Computed values

Calculations on a (11-20)-oriented film of MoRuGe (about 8 Å thick (on the ordered crystal's own axes), with Co for the outermost Ru) with DFT-HSE06 yield a calculated E$_{g}$ of 0.00 eV.
Calculations on a Ga$_{Pt}$ center (next to 8 Cu and 4 Mo) in Mo$_{3}$Pt$_{2}$Cu$_{3}$ [P-4m2, no. 115] (1 in 8) with PET-OMAD-S (machine-learned potential) yield a substitutional energy of 0.74 eV.
With DFT-r2SCAN, we obtain for a F$_{N}$ center (next to 3 Hf and 3 Zr) in ordered Hf$_{0.375}$Zr$_{0.625}$N [R-3m, no. 166] (1 in 16) a density of states N(E) averaged over approximately E$_{F}$ ± 0.4 eV of 0.314 states/eV per atom.
With BEEF-vdW, we obtain for Sc$_{3}$SnO(101) surface [P4/mbm, no. 127] (12.7 Å film) a density of states N(E) averaged over approximately E$_{F}$ ± 0.2 eV of 0.990 states/eV per atom.
With DFT-r2SCAN, we obtain for YbAgIn$_{2}$ [Cmcm, no. 63] a density ρ of 9.002 g/cm³, a mean distance to the closest neighbouring atom of 2.913 Å, an a of 4.649 Å and an average distance d$_{avg}$ from Ag to the 9 nearest atoms of 2.986 Å.
Calculations on Ti$_{2}$GeN [P6$_{3}$/mmc, no. 194] with PET-MAD-S 1.6 (machine-learned potential) yield a formation energy from the elements of -1.35 eV atom⁻¹.
Calculations on the (010) surface of ScHfAu4 [C2/m] (5.3 Å film) with DFT-HSE06 yield a work function Φ of 4.08 eV.
With DFT-HSE06, we obtain for a neutral H$_{i}$ center in MnBi$_{2}$Se$_{4}$ [I4$_{1}$/amd, no. 141] (28-atom cell) a calculated widest DOS gap near the Fermi level E$_{F}$ of 1.108 eV, a calculated gap between the highest occupied and lowest unoccupied levels of 1.108 eV, a net spin magnetization integrated over the cell of 1 μB and a maximum local spin moment of 4.426 μB.
Calculations on yttrium scandate [Pmn2$_{1}$, no. 31] with DFT-HSE06 yield a bulk modulus B of 155 GPa.
With HISS, we obtain for a B$_{Ge}$ center in orthorhombic copper germanium selenide [Imm2, no. 44] (1 in 5) a density of states N(E) averaged over approximately E$_{F}$ ± 0.4 eV of 0.152 states/eV per atom.
With DFT-r2SCAN, we obtain for Co4Ga3Sn [R-3m] a density of states N(E) averaged over approximately E$_{F}$ ± 0.4 eV of 0.412 states/eV per atom, a spin polarization ratio near the Fermi energy of 8.30 % and a maximum local spin moment of 0.837 μB.
Calculations on PtAu [Pmmn, no. 59] with DFT-PBEsol yield a Debye temperature derived from elastic moduli of 194.3 K.
Calculations on a neutral Ge vacancy (site 3 of 7) in SnGe13 [Imm2] (28-atom cell, Sn-rich) with vdW-DF3-opt2 (remark: doubtful: it includes the strain energy of another functional's geometry) yield a defect formation energy of 1.37 eV.
With DFT-HSE06, we obtain for ordered AlP$_{0.5}$As$_{0.5}$(110) surface [I-42d, no. 122] (7.9 Å film) a calculated E$_{g}$ of 1.95 eV.
Calculations on Pd substituting for Pt in MgPt2Zn2Ga2 [R-3m] (1 in 8) with r²SCAN+rVV10 yield a substitutional energy of 0.49 eV.
Calculations on the (010) surface of FeCoSi [Pnma] (5.6 Å film) with DFT (LDA) yield a density of states N(E) averaged over approximately E$_{F}$ ± 0.2 eV of 0.968 states/eV per atom, a spin polarization ratio near the Fermi energy of -36.35 % and a maximum local spin moment of 2.347 μB.
Calculations on ordered GeSe$_{0.5}$Te$_{0.5}$(010) surface [Cm, no. 8] (8.1 Å film) with DFT-HSE06 yield a mean distance to the closest neighbouring atom of 2.604 Å, a film thickness measured between the outermost atomic centers of 6.278 Å and a shortest nearest-neighbor distance of 2.495 Å.
Calculations on U$_{2}$Co$_{2}$Al(100) surface [P4/mbm, no. 127] (14.0 Å film) with DFT-PBEsol yield a density of states N(E) averaged over approximately E$_{F}$ ± 0.2 eV of 1.757 states/eV per atom, a spin polarization ratio near the Fermi energy of 33.74 % and a maximum local spin moment of 1.919 μB.
With DFT-PBEsol, we obtain for a Fe$_{Pt}$ center (3-fold site) in Pt$_{2}$Pd$_{4}$GeSi$_{2}$ [P1, no. 1] (1 in 6) a substitutional energy of 1.23 eV.
With PET-OMAD-S (machine-learned potential), we obtain for the (11-20) surface of MgHg3SeTe3 [R3m] (11.3 Å film) a γ$_{surf}$ of 0.20 J m⁻².
With r²SCAN+D3(BJ)-ATM, we obtain for CaHgO2 [P63/mmc] an atomic volume of 17.1 Å^3/atom.
With DFT-r2SCAN, we obtain for Pb$_{3}$TeO$_{4}$I$_{2}$(010) surface [Amm2, no. 38] (11.4 Å film) a γ$_{surf}$ of 0.44 J m⁻².
Calculations on alpha-magnesium silver antimonide with DFT-HSE06 yield a calculated widest DOS gap near the Fermi level E$_{F}$ of 0.285 eV and a calculated gap between the highest occupied and lowest unoccupied levels of 0.285 eV. When MgAgSb (I-4c2) is measured, the band gap is 0.16 eV (estimate from experiment).
Calculations on the (101) surface of U2O2Te [I4/mmm] (7.4 Å film) with vdW-DF2 yield a maximum local spin moment of 2.733 μB.